Computed values

| crystal | space group | theory | calculated band gap [eV] | lab value |
|---|---|---|---|---|
| Bi4S3 | R3m | r²SCAN+rVV10 | 0.8 | - |
| Hg₄O₂BrF | P1̄ | r²SCAN+rVV10 | 1.7 | - |
| BaYCuMnO5 | P4/nmm | HSE06 | 1.6 | - |
| MgFe₂O₃ | C2 | r²SCAN+U | 2.2 | - |
| tin dibromide | P6₃/m | HSE06 | 3.2 | SnBr2 (Pnma): band gap 3.5 eV (single crystal, 300 K, optical absorption) |
| EuSiN₂ | P2₁/c | r2SCAN | 0.6 | - |
| SrYMn₂O₆ | P2₁/m | r2SCAN | 0.0 | - |
| Mn₃Fe₂F₁₂ | R3̄c | r²SCAN+U | 2.8 | - |
| LiAgSe | P1 | HSE06 | 1.5 | - |
| KSi₃O₅N | P2₁ | r2SCAN | 5.5 | - |
| EuAuAs | P6₃/mmc | r2SCAN | 0.0 | band gap 0 eV (metallic, no gap) |
| KAgF₂ | Fd3̄m | HSE06 | 3.7 | - |
| Na3AsS3 | Pm-3m | r²SCAN+rVV10 | 0.0 | - |
| alpha-eucryptite (LiAlSiO₄) | - | HSE06 | 7.0 | - |
| OsReCl₆ | P3̄1m | r²SCAN+rVV10 | 0.0 | - |
| CrMoCl6 | Fdd2 | r²SCAN+U+rVV10 | 2.2 | - |